| crystal | space group | case | theory | remark | energy of formation [eV per atom] | measured |
|---|---|---|---|---|---|---|
| Ba2HfZrSb4 | P2/m | - | PET-MAD-S 1.6 (machine-learned potential) | - | -1.0 | - |
| YLu2Ag3 | P4/mmm, #123 | - | PBEsol | - | -0.3 | - |
| SrGa2AsPO7 | R3, #146 | - | AM05 | doubtful: it includes the strain energy of another functional's geometry | -1.8 | - |
| Sr3CaMg4O8 | Pm, #6 | - | r²SCAN | - | -3.0 | - |
| FeCuBi2O6 | R3, #146 | - | PBEsol | not the ground state | -1.2 | - |
| Ba2TiNbO6 | P4/mmm | - | N12 | - | -3.0 | - |
| Mn6FeCo5 | Immm, #71 | - | r²SCAN | doubtful: it includes the strain energy of another functional's geometry | -0.1 | - |
| Ge2Zn2STe3 | P4/mmm, #123 | - | SCAN | doubtful: it includes the strain energy of another functional's geometry | -0.1 | - |
| Ta4CrFe3 | I4/mmm, #139 | I4/mmm chemical order, 42% hetero-pairs | MS1 | doubtful: it includes the strain energy of another functional's geometry | -0.2 | - |
| Ge3SnC6 | R3m, #160 | - | rev-vdW-DF2 | - | 0.8 | - |
| Fe2Co2Pd3 | R3m, #160 | - | MACE-MPA-0 (machine-learned potential) | - | 0.0 | - |
| HfAu4 | I4/mmm, #139 | - | SevenNet-l3i5 (machine-learned potential) | - | -0.3 | - |
| Mn4ZnGaN2 | P-6m2, #187 | - | r²SCAN | - | -0.3 | - |
| TiS2 | Pa-3, #205 | - | rSCAN | doubtful: it includes the strain energy of another functional's geometry | -1.2 | TiS2 (P-3m1): formation enthalpy = -407 kJ/mol (powder, thermochemical tables of Kubaschewski et al.) |
| C14H4Br6N4 | P-1 | - | PBEsol+D3 | - | 0.1 | - |
| PbSnMg2Se4 | R3m, #160 | - | SG4 | doubtful: it includes the strain energy of another functional's geometry | -0.8 | - |
| Ga5N3As2 | Cm, #8 | - | SOGGA | - | -0.3 | - |
| CaC2 | P42/mnm | - | PET-OMat-S (machine-learned potential) | - | 0.0 | CaC2 (I4/mmm): formation enthalpy = -62.7 kJ/mol (298 K) |
| Pb2BeSnTe4 | P2/m, #10 | - | HSE06 | doubtful: it includes the strain energy of another functional's geometry | -0.2 | - |
| V2MnGa | Ama2, #40 | - | PBEsol | - | -0.3 | - |
| Nb3Pt3Ge2Si | P-62m, #189 | - | PET-OMat-S (machine-learned potential) | - | -0.6 | - |
| KAg2AsCl6 | R-3, #148 | - | PET-MAD-S 1.6 (machine-learned potential) | - | -1.0 | - |
| MgNa2SiSe4 | I-42m, #121 | - | HSE06 | - | -1.0 | - |
| Hg3Al2Se6 | R3, #146 | - | HSE06 | - | -0.6 | - |